According to PBEsol, Ag3Pb in Pm-3m has a bulk modulus B of 87 GPa.
According to PET-OMAD-S (machine-learned potential), cubic BAs in F-43m has a bulk modulus B of 134 GPa. As measured, it has a bulk modulus of 142 GPa (cubic, single crystal).
According to LDA, half-Heusler NiMgSb has a bulk modulus B of 101 GPa.
According to PBEsol, cubic magnesium germanide has a bulk modulus B of 53 GPa. As measured, Mg2Ge (Fm-3m) has a bulk modulus of 54.6 GPa (Voigt average from measured stiffnesses).
At the PET-OMAD-S (machine-learned potential) level, lithium hydride (LiH) in #225 shows a bulk modulus B of 37 GPa. In the lab, it shows a bulk modulus of 32.4 GPa.
According to PBEsol, YTlS$_{2}$ in #166 has a bulk modulus B of 52 GPa.
At the PBEsol level, TaMo3 in P4/mmm shows a bulk modulus B of 264 GPa.
At the PET-OMAD-S (machine-learned potential) level, B2 RhBe shows a bulk modulus B of 208 GPa.
At the LDA level, ScIn2AlN4 in Cmmm shows a bulk modulus B of 217 GPa.
At the PET-OMAD-S (machine-learned potential) level, rock-salt HfN in Fm-3m shows a bulk modulus B of 264 GPa. In the lab, HfN (Fm-3m) shows a bulk modulus of 306 GPa (rock salt, from single-crystal elastic constants).
At the PBEsol level, ScGaN2 in Cm shows a bulk modulus B of 155 GPa.
At the LDA level, Heusler AlNi$_{2}$Hf in #225 shows a bulk modulus B of 189 GPa.
At the PBEsol level, AlB$_{3}$As$_{4}$ in #215 shows a bulk modulus B of 113 GPa.
According to PBE, rock-salt lead sulfide has a bulk modulus B of 53 GPa. As measured, PbS (Fm-3m) has a bulk modulus of 59.3 GPa (galena, single crystal, 298 K, from single-crystal elastic constants).
According to PBEsol, FeVP in #216 has a bulk modulus B of 235 GPa.
At the PBEsol level, HfZr3C4 in Pm-3m shows a bulk modulus B of 241 GPa.
According to PBEsol, antifluorite Mg2Sn in Fm-3m (at 1.5 GPa) has a bulk modulus B of 50 GPa. When Mg2Sn (Fm-3m) at ambient pressure is measured, the bulk modulus is 41.3 GPa (single crystal, from measured single-crystal elastic constants).
According to PBE, rock-salt zirconium carbide has a bulk modulus B of 223 GPa. In the lab, it shows a bulk modulus of 220 GPa (single crystal, 298 K).
At the PBEsol level, AlBaGeH in #156 (+0.8% uniaxial strain along [0001]) shows a bulk modulus B of 50 GPa.
At the PET-OMAD-S (machine-learned potential) level, geikielite (magnesium titanate) in #148 (at 7.5 GPa) shows a bulk modulus B of 202 GPa. When MgTiO3 (R-3) is measured, the bulk modulus is 161 GPa (single crystal, high-pressure single-crystal X-ray diffraction).
At the LDA level, rock-salt lead selenide shows a bulk modulus B of 59 GPa. Measurements on it find a bulk modulus of 54 GPa (cubic, from elastic constants).
At the PBEsol level, rock-salt RbCl in Fm-3m shows a bulk modulus B of 17 GPa. Experimentally, it has a bulk modulus of 16.3 GPa (295 K, average of room-temperature measurements in Landolt-Börnstein).
According to PBEsol, Pt2Cu3 in P-3m1 has a bulk modulus B of 169 GPa.
At the MACE-MPA-0 (machine-learned potential) level, HfSiC$_{2}$ in #156 (remark: doubtful: it relaxed to a cell whose proportions differ from the given one's by over 8%) shows a bulk modulus B of 162 GPa.